| Compound | Space group | Functional | Calculated bandgap [eV] | experimental value |
|---|---|---|---|---|
| orthorhombic Ba$_3$GaAs$_3$ | Pnma | HSEsol | 1.2 | - |
| Cs8MoAs14S4 | C2 | HSE06 | 0.7 | - |
| rhombohedral Sr$_5$Ru$_3$ | R$\bar{3}$m | r²SCAN | 0.0 | - |
| trigonal Al$_2$IrO$_6$ | P$\bar{3}$1m | r²SCAN | 0.0 | - |
| monoclinic ZnZrTe$_3$ | P2$_1$/m | r2SCAN+rVV10 | 0.0 | - |
| orthorhombic YCrS$_3$ | Pnma | HSE06 | 1.3 | - |
| tetragonal Cs$_3$PdO$_2$ | P4$_2$/mnm | HSE06 | 1.5 | - |
| LaCo2AlO5 | P63/mmc | r2SCAN+U | 2.6 | - |
| hexagonal Ge$_2$MoN$_4$ | P6$_3$/mmc | r²SCAN | 0.9 | - |
| monoclinic ZrV$_2$O$_5$ | Cc | r2SCAN+U | 1.3 | - |
| InAlNbSe5 | P-1 | r2SCAN+rVV10 | 0.2 | - |
| trigonal GeTc$_2$O$_6$ | P$\bar{3}$1m | HSE06 | 2.9 | - |
| Ca4Y4Mn2Fe2GaZr3O24 | Cc | HSE06 | 2.6 | - |
| rock-salt gadolinium(III) nitride | - | r²SCAN | 0.0 | GdN (Fm-3m): band gap 0.95 eV (film, 95 nm, optical absorption) |
| Cs3NaAu2Bi2 | C2/m | HSEsol | 1.3 | - |
| trigonal IrVO$_3$ | P$\bar{3}$1m | r2SCAN+U | 0.0 | - |
| monoclinic Zr$_3$NbMo$_4$N$_8$ | Pm | r²SCAN | 0.0 | - |
| rhombohedral Sr$_3$MgTcO$_6$ | R$\bar{3}$c | HSE06 | 3.4 | - |
| monoclinic BaTi$_2$Se$_5$ | Cm | r²SCAN | 0.1 | - |
| orthorhombic NbFeB$_2$ | Pnma | PBEsol | 0.0 | - |
| tetragonal BaMgZrTe$_4$ | I$\bar{4}$ | DD-r2SCANH with spin-orbit coupling | 2.3 | - |
| cubic Y$_7$Ge | Fm$\bar{3}$m | r²SCAN | 0.0 | - |
| Fe2Ti8O19 | Amm2 | r2SCAN+U | 1.5 | - |
| AcTlPo2 | R-3m | HSE06 | 1.5 | - |
| tetragonal Sc$_2$V$_2$SnGe | I4mm | r²SCAN | 0.0 | - |
| hexagonal FeRu$_3$ | P6$_3$/mmc | r²SCAN | 0.0 | - |
| Co2MnSiO6 | P21/c | r2SCAN+U | 1.6 | - |
| Cu3MnO4 | Cc | r2SCAN+U | 0.5 | - |
| monoclinic YMoAlC | C2/m | r²SCAN | 0.0 | - |
| trigonal ScAlNb$_2$N$_4$ | P$\bar{3}$m1 | HSE06 | 0.9 | - |
| monoclinic NaZnAl$_2$N$_3$ | P2$_1$/c | r²SCAN | 2.4 | - |
| orthorhombic Hf$_2$TiN$_4$ | Pbam | r²SCAN | 0.4 | - |